Computed values

| compound | symmetry | system | theory | remark | highest-frequency Γ mode without LO–TO splitting [cm^-1] | lab value |
|---|---|---|---|---|---|---|
| Ta2WMo2 | I4mm | - | PET-OMat-S (machine-learned potential) | without LO-TO splitting | 242 | - |
| cubic ZnLi3 | #221 | - | HSEsol | without LO-TO splitting | 404 | - |
| beta-GaN | - | 12 GPa | PBEsol | without LO-TO splitting | 580 | GaN (F-43m) at ambient pressure: highest zone-centre phonon 552 cm⁻¹ |
| orthorhombic Sn3CSi2 | #44 | - | r2SCAN | without LO-TO splitting | 880 | - |
| rhombohedral Sr3Zn3BiAs2H3 | #146 | 2.5 GPa | r2SCAN | without LO-TO splitting | 1295 | - |
| cubic NbCoSi | #216 | - | PET-OMat-S (machine-learned potential) | without LO-TO splitting | 320 | - |
| TiNbVW | F-43m | at 3 GPa | HSE06 | without LO-TO splitting | 234 | - |
| tetragonal Cu2HgPbS4 | #121 | (001)-plane biaxial strain: +2% | WC | without LO-TO splitting | 297 | - |
| orthorhombic Ca2Fe4B4ON | #65 | - | PET-OMat-S (machine-learned potential) | without LO-TO splitting | 1287 | - |
| monoclinic ScAlPAs | #9 | - | PET-OMat-S (machine-learned potential) | without LO-TO splitting | 379 | - |
| Ru3ZnGa2 | P4/mmm | - | PET-OMat-S (machine-learned potential) | without LO-TO splitting | 222 | - |
| monoclinic Mg2Cd2Zn2Te5S | #5 | - | PBEsol | without LO-TO splitting | 311 | - |
| tetragonal TiTa2Nb3 | #123 | uniaxial strain ∥ [110]: +1.5% | PBEsol | without LO-TO splitting | 210 | - |
| rhombohedral In2Al2As3Sb | #160 | uniaxial strain ∥ [1-100]: +1% | PET-OMat-S (machine-learned potential) | without LO-TO splitting | 341 | - |
| tetragonal Rb2Cd2F4BrCl | #107 | - | r2SCAN | without LO-TO splitting | 426 | - |
| rhombohedral LiYSSe | #160 | - | PET-OMat-S (machine-learned potential) | without LO-TO splitting | 286 | - |
| orthorhombic RbSr2TaO5 | #71 | - | PET-OMat-S (machine-learned potential) | without LO-TO splitting | 675 | - |
| hexagonal PtIr2Cu3 | #187 | - | PBEsol | without LO-TO splitting | 242 | - |
| monoclinic ordered Sn0.625Si0.375 | #8 | - | PBEsol | without LO-TO splitting | 340 | - |
| cubic LaFeF6 | #225 | - | PBEsol | without LO-TO splitting | 594 | - |
| Ba3PtO4 | I4/mmm | +1% biaxial strain in the (001) plane | PET-OMat-S+D3(BJ) (machine-learned potential) | without LO-TO splitting | 585 | - |
| cubic Be5Zn | #216 | - | MACE-MPA-0 (machine-learned potential) | without LO-TO splitting | 769 | - |
| tetragonal Sn4Pb | #87 | - | PET-OMat-S (machine-learned potential) | without LO-TO splitting | 84 | - |
| trigonal PdZn2 | #164 | - | PET-OMat-S (machine-learned potential) | without LO-TO splitting | 186 | - |
| hexagonal Pd3Ni3GeSi2 | #174 | - | PBEsol | without LO-TO splitting | 400 | - |
| monoclinic TiTa4Mo | #12 | - | r2SCAN | without LO-TO splitting | 242 | - |
| RbB2NbO6 | R-3 | - | N12 | without LO-TO splitting | 1243 | - |
| orthorhombic Mo2MnVPt4 | #65 | same cell size and shape as Ta2MnVPt4 | SevenNet-l3i5 (machine-learned potential) | without LO-TO splitting | 217 | - |
| monoclinic K3RbCu2Sb2 | #6 | - | MACE-MPA-0 (machine-learned potential) | without LO-TO splitting | 238 | - |
| FeRh2Sb | I4/mmm | - | PBEsol | without LO-TO splitting | 218 | - |
| monoclinic SnMoS4 | #8 | (100)-plane biaxial strain: +4.5% | rVV10 | without LO-TO splitting | 351 | - |
| CaZrPbO5 | P-1 | - | PBEsol | without LO-TO splitting | 686 | - |